trigonal BaSi2 (space group P-3m1) (+1.6% uniaxial strain along [11-20], other dimensions held) was studied in AM05, where its near-Fermi-level density of states (DOS, window half-width ≈ 0.2 eV) equals 0.338 states/eV per atom and its ⟨v_F⟩ equals 5.646 10⁵ m/s. hexagonal Mn3Sn was studied in AM05, where its near-Fermi-level density of states (DOS, window half-width ≈ 0.2 eV) equals 0.863 states/eV per atom, its spin polarization ratio near the Fermi energy equals -23.58 % and its largest on-site spin moment equals 3.252 μB. Measurements on it find an ordered moment of 3 μB (hexagonal, AB-stacked breathing kagome, for Mn, neutron diffraction). BaNiP4Pd (space group I-4m2, no. 119) (-1.5% uniaxial strain along [100]) was studied in rev-vdW-DF2, where its near-Fermi-level density of states (DOS, window half-width ≈ 0.2 eV) equals 0.350 states/eV per atom. Within DFT (PBEsol), BiTi (space group P6_3/mmc, no. 194) (started as P63/mmc) is found to have a near-Fermi-level density of states (DOS, window half-width ≈ 0.2 eV) of 0.833 states/eV per atom and a ΔE relative to the CsCl-type structure of -80.19 meV/atom. Cu2La3Sn4 (space group C2/m, no. 12) (-1% biaxial strain in the (100) plane) was studied in r2SCAN meta-GGA, where its near-Fermi-level density of states (DOS, window half-width ≈ 0.2 eV) equals 0.428 states/eV per atom, its strain energy equals 2.661 meV/atom and its direction-averaged in-plane stress σ_ip (positive for tension) equals -1.617 GPa. Within N12, GeHgTe4Zn2 (space group C2/m, no. 12) (on the lattice of HgSnZn2Te4) is found to have a near-Fermi-level density of states (DOS, window half-width ≈ 0.2 eV) of 0.344 states/eV per atom. Ge2Hf3 (space group P4/mbm, no. 127) (-1.2% biaxial strain in the (001) plane) was studied in r2SCAN meta-GGA, where its near-Fermi-level density of states (DOS, window half-width ≈ 0.2 eV) equals 0.582 states/eV per atom, its strain energy equals 4.873 meV/atom and its direction-averaged in-plane stress σ_ip (positive for tension) equals -3.565 GPa. Cu3Ga2Pt2 (space group R3m, no. 160) was studied in r2SCAN-L, where its near-Fermi-level density of states (DOS, window half-width ≈ 0.2 eV) equals 0.396 states/eV per atom. Ni2NpSi2 (space group I4/mmm, no. 139) was studied in HSE12 (remark: not the ground state), where its near-Fermi-level density of states (DOS, window half-width ≈ 0.2 eV) equals 0.406 states/eV per atom, its spin polarization ratio near the Fermi energy equals -30.95 % and its largest on-site spin moment equals 3.087 μB. Within rVV10, V5Se2 (space group I4/mmm) (+3% shear strain between [100] and [001]) is found to have a near-Fermi-level density of states (DOS, window half-width ≈ 0.2 eV) of 1.006 states/eV per atom, a strain energy of 0.401 meV/atom and a shear stress τ of 0.317 GPa. B4Fe2Mn (space group Immm, no. 71) was studied in HSE06 hybrid DFT, where its near-Fermi-level density of states (DOS, window half-width ≈ 0.2 eV) equals 0.269 states/eV per atom, its spin polarization ratio near the Fermi energy equals -20.34 % and its largest on-site spin moment equals 2.811 μB. LaPtAs (space group I41md) was studied in HSE06 hybrid DFT, where its near-Fermi-level density of states (DOS, window half-width ≈ 0.2 eV) equals 0.308 states/eV per atom, its shear modulus (VRH average) equals 45.37 GPa, its E_VRH equals 120.4 GPa, its elastic stiffness coefficient c11 equals 177.8 GPa, its elastic stiffness coefficient c12 equals 73.33 GPa and its elastic stiffness coefficient c13 equals 81.32 GPa.